Calculated properties

[DFT (PBEsol)] HfTaNbCu [F-43m], on the lattice of HfTaNbIr: density of states within about 0.2 eV of the Fermi level = 0.812 states/eV per atom, mean Fermi velocity = 3.665 10⁵ m/s, Drude plasma energy (mean over directions) = 4.842 eV, resistivity times mean free path, ρλ (mean over directions) = 9.308 10⁻¹⁶ Ω m²
[v2-sregTM] Ca2NiPdIn4 [Amm2]: density of states within about 0.2 eV of the Fermi level = 0.425 states/eV per atom
[DFT (PBEsol)] Cs2AlVTe4 [C2]: volume = 39.0 Å³ per atom
[r2SCAN meta-GGA] Sn2AsI [R-3m], on the lattice of Pb2AsI: mean distance to the nearest neighbour = 3.105 Å, mean distance from the Sn site to its 3 nearest neighbours = 2.967 Å
[HSE06 hybrid DFT] full-Heusler TiCo2Ge, +2% biaxial strain in the (110) plane (remark: doubtful): density of states within about 0.2 eV of the Fermi level = 0.115 states/eV per atom, spin polarisation near the Fermi level = 97.23 %, largest spin moment on one atom = 1.414 μB
[optB88-vdW] LiPS [P21/m]: volume = 19.2 Å³ per atom
[r²SCAN+rVV10+SOC] ordered ZnS0.25Se0.75 [I-42m], +1% uniaxial strain along [001]: volume = 21.7 Å³ per atom
[PET-OMat-S (machine-learned potential)] CaNiSn [P4/nmm]: elastic constant C44 = 16.23 GPa, Poisson's ratio (Hill average) = 0.307, longitudinal speed of sound in a polycrystal = 4.013 km/s, transverse speed of sound in a polycrystal = 2.117 km/s, elastic Debye temperature = 248.7 K
[BEEF-vdW] K2CdSiTe4 [I-42m]: lowest optical phonon at the zone centre (negative if imaginary) = 40.88 cm⁻¹
[r2SCAN meta-GGA] InHgBi2P2 [Pm]: volume = 25.8 Å³ per atom
[r2SCAN meta-GGA] L12 Fe3Ga [Pm-3m], +4.5% shear strain between [001] and [110]: mean distance to the nearest neighbour = 2.534 Å, shortest distance from Ga to its first shell of neighbours = 2.534 Å, longest distance from Ga to its first shell of neighbours = 2.616 Å
[DFT (PBEsol)] C54 TiGe2 [Fddd]: volume = 15.5 Å³ per atom [experiment: volume = 15.97 Å³/atom (diffraction)]
[DFT (PBEsol)] carborundum [P42/mnm], -1.6% biaxial strain in the (001) plane: energy relative to the unstrained cell = 8.304 meV/atom, mean in-plane stress, positive in tension = -7.569 GPa
[DFT (PBEsol)] InGaSbAs [P3m1] (remark: without LO-TO splitting): top optical phonon = 245 cm⁻¹
[TASK] NaO3At [R3c]: hole mass (harmonic mean over directions) = 0.305 m_e
[DFT (PBEsol)] RbY2CsS4 [P-6m2] (remark: without LO-TO splitting): top optical phonon = 305 cm⁻¹
[HSE06 hybrid DFT] ordered Mg0.5Hg0.5S [R-3m], +1% biaxial strain in the (0001) plane, other dimensions held: calculated smallest direct gap = 3.075 eV
[r2SCAN meta-GGA] KNbO3 [Amm2], +2.4% biaxial strain in the (001) plane (remark: without LO-TO splitting): top optical phonon = 581 cm⁻¹ [experiment: unstrained KNbO3 (orthorhombic perovskite, Amm2): highest zone-centre phonon = 602 cm⁻¹ (ceramic, 300 K, Raman scattering)]
[PET-OMAD-S (machine-learned potential)] PtAl4 [I4/mmm]: volume = 15.4 Å³ per atom
[r²SCAN+SOC] RaMgSbH [P3m1]: mean electron mass = 0.29 electron masses
[r2SCAN meta-GGA] CuSn2GaO4 [C2/m], +2% uniaxial strain along [001]: lowest optical phonon at the zone centre (negative if imaginary) = 79.84 cm⁻¹
[DFT (PBEsol)] Ir3RhP4S4 [R3]: static permittivity = 18.4
[LDA (VWN)] Mn4Co3Ni [P4/mmm]: density of states within about 0.2 eV of the Fermi level = 0.939 states/eV per atom, spin polarisation near the Fermi level = 59.85 %, largest spin moment on one atom = 3.083 μB
[r2SCAN meta-GGA] Sc3CuGaAl2Ge2 [Amm2]: density = 5.029 g/cm³, mean distance to the nearest neighbour = 2.605 Å, lattice constant a = 3.935 Å, lattice constant b = 11.56 Å, lattice constant c = 6.783 Å, mean distance from the Cu site to its 9 nearest neighbours = 2.591 Å